Calculated properties

We ran r²SCAN+SOC on In_Si (site 4 of 9) in GeSi9C2 (space group Cm, No. 8) (1 in 18) (remark: doubtful: it includes the strain energy of another functional's geometry) and found that its substitution energy is 1.51 eV. We ran PBE on V_Sc^{×} (3-fold site) in Sc2SeTe2 (space group P-6m2, No. 187) (35-atom cell, from the pure elements) and found that its defect formation energy is 2.58 eV. We ran PET-OMAD-S (machine-learned potential) on HfZr2GeO8 (space group I-4, No. 82) and found that its volume is 10.8 Å³ per atom. When the (110) surface of Ba2PtH6 (space group Cmce) (5.4 Å film) is calculated with PBEsol, the distance between the film's outermost nuclei is 4.548 Å and the shortest distance between two atoms is 1.653 Å. We ran PBEsol on the (010) surface plane of Ti3SeS2 (space group Cm, No. 8) (9.8 Å film) and found that its density of states within about 0.2 eV of the Fermi level is 0.801 states/eV per atom. When Li4GeS4 (space group Cmcm, No. 63) is calculated with vdW-DF, the mean electron mass is 0.72 electron masses. We ran PBE on Au_Ni in NiPt2CoSi4 (space group Pm, No. 6) (1 in 4) and found that its density of states within about 0.4 eV of the Fermi level is 0.310 states/eV per atom. When a neutral In vacancy (next to 1 As and 3 Sb) in In4GaAs2Sb3 (space group Cm) (30-atom cell, from the pure elements) is calculated with PET-OMat-S (machine-learned potential), the defect formation energy is 2.00 eV. When the (010) surface plane of NbTaAsP (space group Imm2, No. 44) (3.4 Å film) is calculated with rev-vdW-DF2 (remark: doubtful: it includes the strain energy of another functional's geometry), the surface energy is 2.05 J/m². When the (10-11) surface plane of Cd2BaP2 (space group P-3m1, No. 164) (10.3 Å film) is calculated with PBE, the ionization potential is 3.71 eV. When the (110) surface of zircon-type ScPO4 (space group I41/amd) (4.7 Å film) is calculated with PBEsol, the surface energy is 0.87 J/m². When GaInSc3Zr (space group P3m1, No. 156) is calculated with MACE-MPA-0 (machine-learned potential), the volume is 21.8 Å³ per atom. When Au (space group Fm-3m, No. 225) is calculated with WC (remark: doubtful), the density of states within about 0.4 eV of the Fermi level is 0.351 states/eV per atom. We ran PBEsol on the (100) surface plane of Ga5P2As2Sb (space group I-4m2, No. 119) (4.0 Å film) and found that its mean distance to the nearest neighbour is 2.367 Å, its distance between the film's outermost nuclei is 3.742 Å and its shortest distance between two atoms is 2.276 Å. When GaAl3O6 (space group Cm, No. 8) is calculated with r²SCANh, the calculated widest gap near the Fermi level is 5.615 eV and the calculated gap between filled and empty levels is 5.615 eV. As measured, GaAl3O6 (alloy, R-3c) has a band gap of 7.88 eV (film, XPS energy-loss onset). When the (110) surface plane of RuNi (space group P4/mmm, No. 123) (9.0 Å film) is calculated with vdW-DF-cx, the work function is 5.03 eV. When V5S4 (space group I4/m, No. 87) is calculated with AM05, the density of states within about 0.2 eV of the Fermi level is 0.594 states/eV per atom. When P_Se (next to 3 Pt) in PtSnSe4 (space group P-3m1, No. 164) (6.25% P) is calculated with PBE+D3(BJ), the density of states within about 0.4 eV of the Fermi level is 0.254 states/eV per atom. We ran MACE-MPA-0 (machine-learned potential) on O_i^{×} in ZrHf5N6 (space group P2/m, No. 10) (24-atom cell, from the pure elements) and found that its defect formation energy is -0.71 eV. When Sr2Li2CTe (space group Pmn21, No. 31) is calculated with MACE-MPA-0 (machine-learned potential) (remark: doubtful: it relaxed to a cell whose proportions differ from the given one's by over 8%), the energy of formation is -0.31 eV per atom. We ran PBE on the (110) surface of MoCrAl (space group I4mm) (6.5 Å film) (remark: doubtful) and found that its work function is 4.88 eV. When PtZrP2F2 (space group Pm, No. 6) is calculated with PBE+D3(BJ) (remark: doubtful), the lattice constant a is 4.599 Å, the lattice constant b is 3.611 Å, the lattice constant c is 6.494 Å and the mean spacing of the layers is 6.490 Å. When a neutral Ag vacancy (8-fold site) in LiAg3O2 (space group Ibam) (24-atom cell, from the pure elements) is calculated with PBEsol+D3 (remark: doubtful: it includes the strain energy of another functional's geometry), the defect formation energy is 1.37 eV. We ran vdW-DF2 on Al2Ga2InP5 (space group R3m, No. 160) and found that its calculated smallest direct gap is 1.235 eV.